KNa2LaI6 (#146); r2SCAN+D3(BJ); lowest optical phonon at the zone centre (negative if imaginary): 31.45 cm⁻¹; mean electronic relative permittivity: 3.307; long-wavelength refractive index (mean over directions): 1.819; birefringence (extraordinary less ordinary index): 0.000
AlGe2Sb (I-42d), -0.8% biaxial strain in the (001) plane; LAK; energy relative to the unstrained cell: 1.146 meV/atom; mean in-plane stress, positive in tension: -0.836 GPa
TiO2 (Pna21); DFT (PBEsol); longest distance from O to its first shell of neighbours: 1.804 Å
SbS2 (#4); DD-RSH-CAM+SOC; calculated band gap: 1.6 eV
Mg4Sc4CoNi (#65); DFT (PBEsol); density of states within about 0.4 eV of the Fermi level: 0.680 states/eV per atom; spin polarisation near the Fermi level: -1.70 %; shear modulus (Hill average): 31.28 GPa; Young's modulus (Hill average): 79.80 GPa; highest zone-centre vibration of the computed cell: 269.3 cm⁻¹; largest spin moment on one atom: 0.272 μB
CsRb2InI6 (#146); r2SCAN+D3(BJ) (remark: doubtful: it includes the strain energy of another functional's geometry); energy of formation: -1.5 eV per atom
In2AlPTe3 (#8); PBEsol+D3(BJ) (remark: doubtful: it includes the strain energy of another functional's geometry); energy of formation: -0.2 eV per atom
Ga2IClBr4 (#1); G0W0+BSE; binding energy of the lowest direct exciton: 0.848 eV; refractive index at 589 nm with excitons: 2.192
CrS2 (Pa-3); hybrid DFT (HSE06); volume: 16 Å³ per atom
Y2Mn4SnSi3 (Amm2); DFT (r2SCAN); net moment: 0.9 μB per atom
CsRb2KH4 (#123), -1.5% biaxial strain parallel to (001); DFT (r2SCAN); volume: 27 Å³ per atom
CaCu2Sn2 (#12); DFT (r2SCAN); lowest optical phonon at the zone centre (negative if imaginary): 96.32 cm⁻¹
tetragonal MoB, +1.6% biaxial strain parallel to (100); HSE12 (remark: without LO-TO splitting); top optical phonon: 703 cm⁻¹
CuAl (Pm-3m), +2.4% biaxial strain in the (001) plane; EAM (force field) (remark: without LO-TO splitting); top optical phonon: 341 cm⁻¹
TaMo2CN2 (Cm); r2SCAN+SOC; energy of formation: -0.7 eV per atom
Cu2PbTe3 (#44); rev-vdW-DF2; volume: 31 Å³ per atom
CoRu3Sn8 (#89); hybrid DFT (HSE06); energy of formation: -0.1 eV per atom
ZrV3C4 (#47); hybrid DFT (HSE06); density of states within about 0.2 eV of the Fermi level: 0.326 states/eV per atom
CsRbCa2Sb2 (P4mm); PET-OMat-S (machine-learned potential); shear modulus (Hill average): 8.85 GPa; Young's modulus (Hill average): 22.64 GPa; elastic constant C11: 34.47 GPa; elastic constant C12: 5.47 GPa; elastic constant C13: 11.92 GPa; elastic constant C33: 26.53 GPa
Ta2Si (#140), -1.2% biaxial strain parallel to (110); hybrid DFT (HSE06); lowest optical phonon at the zone centre (negative if imaginary): 110.4 cm⁻¹
Cu3AsS4 (#215); r2SCAN+D4; energy of formation: -0.3 eV per atom [experiment: Cu3AsS4 (Pmn21): formation enthalpy = -172.2 kJ/mol (powder, 298 K, EMF)]
Y2Cu3Si (#166); r2SCAN+SOC; density of states within about 0.2 eV of the Fermi level: 0.508 states/eV per atom
BaLaMg2 (#123); DFT (PBEsol); lowest optical phonon at the zone centre (negative if imaginary): 31.67 cm⁻¹
Li2HgSiS2Se2 (C2); MN15-L; calculated smallest direct gap: 2.342 eV